DFT (PBEsol) predicts that La2Y2LuP5 [C2/m] has a volume of 23.6 Å³ per atom.
DFT (PBEsol) predicts that ordered RuGe$_{0.5}$Sn$_{0.5}$ [P4/mmm, tetragonal] has a volume of 14.9 Å³ per atom.
DFT (PBEsol) predicts that ordered Zr$_{0.5}$Ti$_{1.5}$Ge [I4mm, tetragonal] has a volume of 16.7 Å³ per atom.
DFT (r2SCAN) predicts that Mg$_4$NiRhCo$_2$Sb$_4$ [I222, orthorhombic] has a volume of 18.7 Å³ per atom.
MACE-MPA-0 (machine-learned potential) predicts that ordered ScSi$_{0.5}$Ge$_{0.5}$ [Pm, monoclinic] has a volume of 18.6 Å³ per atom.
SevenNet-l3i5 (machine-learned potential) predicts that BaCu [R-3m, rhombohedral] has a volume of 36.4 Å³ per atom.
DFT (r2SCAN) predicts that SrLa$_3$Pd$_4$As$_4$ [C2/m, monoclinic] has a volume of 22.7 Å³ per atom.
r2SCAN+rVV10 predicts that ordered Sn$_{0.5}$Ge$_{0.5}$Sb$_2$Te$_4$ [C2/m, monoclinic] has a volume of 31.9 Å³ per atom.
DFT (PBEsol) predicts that NaCl-type GdP has a volume of 22.6 Å³ per atom.
PET-MAD-S 1.6 (machine-learned potential) predicts that CuAlSe$_2$ [P4$_2$/m, tetragonal] has a volume of 26.0 Å³ per atom. In the lab, CuAlSe2 (I-42d) shows a volume of 21.54 Å³/atom (diffraction).
DFT (PBEsol) gives IrCoCuAl [F-43m, cubic] a volume of 12.2 Å³ per atom.
hybrid DFT (HSE06) gives RbSrSb [P4/nmm, tetragonal] a volume of 46.2 Å³ per atom.
r2SCAN+rVV10 predicts that TiW$_4$ [I4/m, tetragonal] has a volume of 15.7 Å³ per atom.
DFT (PBEsol) gives ordered Sc$_{0.5}$In$_{0.5}$N [Pmc2$_1$, orthorhombic] a volume of 14.7 Å³ per atom.
PET-OMAD-S+D3(BJ) (machine-learned potential) predicts that Ag$_2$CdSiS$_2$Te$_2$ [Fmm2, orthorhombic] has a volume of 24.9 Å³ per atom.
SevenNet-0 (machine-learned potential) predicts that ordered Ba$_2$Sr$_{0.25}$Ca$_{0.75}$NBi [I4/mmm, tetragonal] has a volume of 32.4 Å³ per atom.
PET-OMAD-S (machine-learned potential) gives Sc$_2$C$_3$N$_6$ [R32, rhombohedral] a volume of 13.5 Å³ per atom.
DFT (r2SCAN) gives Pd3MnS4 [P42/m] a volume of 17.7 Å³ per atom.
PET-MAD-S 1.6 (machine-learned potential) gives Ti$_2$V$_3$Ir [R-3m, rhombohedral] a volume of 15.1 Å³ per atom.
PET-OMat-S (machine-learned potential) gives Ir4Cu3Pd [C222] a volume of 13.7 Å³ per atom.
SevenNet-l3i5 (machine-learned potential) gives Hf$_3$Ni$_2$Si$_4$ [C2/m, monoclinic] a volume of 15.2 Å³ per atom.
PET-OMat-S (machine-learned potential) predicts that Sc3Pt2In [P4/mmm] has a volume of 19.7 Å³ per atom.
PET-OMat-S (machine-learned potential) gives CsPrS$_2$ [R-3m, rhombohedral] a volume of 32.2 Å³ per atom.
Stillinger-Weber (force field) gives Cd2Zn6SeSTe6 [Cm] a volume of 27.8 Å³ per atom.